compound, space group, case, functional, remark, result, experimental value
TiZrHf2O8, "Pmm2, orthorhombic", -, PBEsol, -, hole effective mass (harmonic mean over directions) 2.659 m_e, -
Ga2InLa6, "P-62m, hexagonal", -, LDA, -, electronic density of states near the Fermi level (within about 0.2 eV) 0.910 states/eV per atom, -
Ni2CuSe6, C2/m, -, r2SCAN, doubtful: it relaxed to a cell whose proportions differ from the given one's by over 8%, heat of formation -0.2 eV/atom, -
α-PbO2-type germania, -, -, GW (G0W0@r²SCAN), -, theoretical E_g^dir 4.613 eV, "GeO2 (rutile, P42/mnm): band gap 4.6 eV (single crystal, spectroscopic ellipsometry)"
SnMgLi2S4, "I-4, tetragonal", -, PBEsol, -, electron effective mass m* 0.39 m_e, -
AgRaSCl, "P4/nmm, tetragonal", -, HSE06, -, mean atomic volume 27 Å^3/atom, -
Cu3YLa2O6, "C2/m, monoclinic", -, r2SCAN, doubtful, electron effective mass m* 0.71 m_e, -
W2Sn3S6Se4, P3m1, -, r²SCAN+rVV10, -, heat of formation -0.4 eV/atom, -
AlZnNSe, "R3m, rhombohedral", -, r2SCAN, -, C44 42.31 GPa; ν_H 0.283; polycrystalline longitudinal sound velocity 6.208 km s⁻¹; polycrystalline transverse sound velocity 3.415 km s⁻¹; elastic-constant Debye temperature T_D 453.9 K, -
C8H10N2Se6, P1, -, MS1, doubtful: the gap is so narrow that the bands may be inverted, hole effective mass (harmonic mean over directions) 2.641 m_e, -
hexagonal-diamond Ge, P63/mmc, +3% shear strain between [0001] and [1-100], r²SCANh, -, theoretical E_g^dir 0.465 eV, -
Ga5Ir2, "C2/c, monoclinic", uniaxially strained by -1% along [010], r2SCAN, -, longest Ga–neighbour distance in the first coordination sphere 3.040 Å; avg. transverse strain ε_T 0.251 %, -